Simulation summary

Crystal & Space group & Case & lab value & Method & Remark & Computed bandgap energy [eV] \\
\hline
BiCuLi2 & Fm-3m, no. 225 & - & - & PBE & - & 0.0 \\
InBNSb & P3m1, no. 156 & - & - & HSE06 & - & 0.0 \\
ordered TiGeSe0.5S0.5 & P4mm, no. 99 & - & - & PBE & - & 0.0 \\
GaAl3N4 & P-43m & - & Al0.75Ga0.25N (alloy, wurtzite, P63mc): band gap = 5.25 eV (film, 300 K, deep-UV photoluminescence) & GW (G0W0@PBE) & - & 4.8 \\
ordered Mg0.25Zn0.75S & P3m1, no. 156 & under uniaxial strain of -1.2% in the [0001] direction & Mg0.25Zn0.75S (alloy, P63mc): band gap = 3.95 eV (film, 300 K, optical transmission) & HSE06@PBE & - & 3.6 \\
ordered In1.5Al0.5BN3 & Cm, no. 8 & - & - & PBEsol & - & 0.7 \\
V2WNbS8 & P-6m2, no. 187 & ↑↓↑↓ spin stacking of (0001) planes & - & LDA & - & 0.0 \\
ordered Ge0.75Si0.25 & R3m, no. 160 & - & - & PBEsol & - & 0.3 \\
KFeHf2O6 & Amm2 & - & - & HSE06 & not the ground state & 2.8 \\
C & R-3, no. 148 & - & C (diamond, Fd-3m): band gap = 5.4 eV (298 K) & PBE+D3 & - & 3.5 \\
ordered InAs0.2Sb0.8 & R3m, no. 160 & fixed Ga5AsSb4 cell & - & PBEsol & - & 0.0 \\
ordered Cd0.25Zn0.75S & P3m1, no. 156 & [0001]–[11-20] shear strain: +6.75% & Cd0.25Zn0.75S (alloy, P63mc): band gap = 3.2 eV (film, optical absorption) & PBE & - & 1.4 \\
Cd6S3SeTe2 & P3m1, no. 156 & - & - & HSEsol & - & 0.8 \\
ordered Sc0.5In0.5N & R-3m, no. 166 & - & - & HSE03 & - & 2.9 \\
ordered Sn0.125Si0.375Ge0.5 & P-4m2, no. 115 & under uniaxial strain of -1.6% in the [001] direction & - & HSE06@PBE & doubtful: the step to a band edge, which was taken from another method's bands, may not hold here & 0.7 \\
B2 CsCl & - & external pressure of 2 GPa & CsCl (Pm-3m) at ambient pressure: band gap = 8.3 eV & WC & - & 5.1 \\